Lu2ScAlO6 (P4/mmm, No. 123) by PBE → E_f -2.98 eV/atom
CoPd (Pm-3m) by SCAN → near-Fermi-level density of states (DOS, window half-width ≈ 0.2 eV) 0.727 states/eV per atom, average vF 4.304 10⁵ m/s, spin polarization P close to the Fermi level -77.84 %, largest local spin magnetic moment μ_spin 2.119 μ_B; vs experiment: CoPd (alloy, Fm-3m): ordered moment = 2 μB (for Co, neutron diffuse scattering)